tetragonal SrNbO3
functional: DFT-r2SCAN
cell volume per atom: 13.1 A^3/atom
observed: SrNbO3 (Pnma): volume 13.07 Å³/atom (diffraction)

Sr2HfS4 (No. 55)
functional: DFT-r2SCAN
cell volume per atom: 25.0 A^3/atom

GeBiSbTe4 (No. 6)
functional: r²SCAN+rVV10
cell volume per atom: 32.1 A^3/atom

BaSrSnTe3 (No. 5)
functional: DFT-r2SCAN
cell volume per atom: 39.0 A^3/atom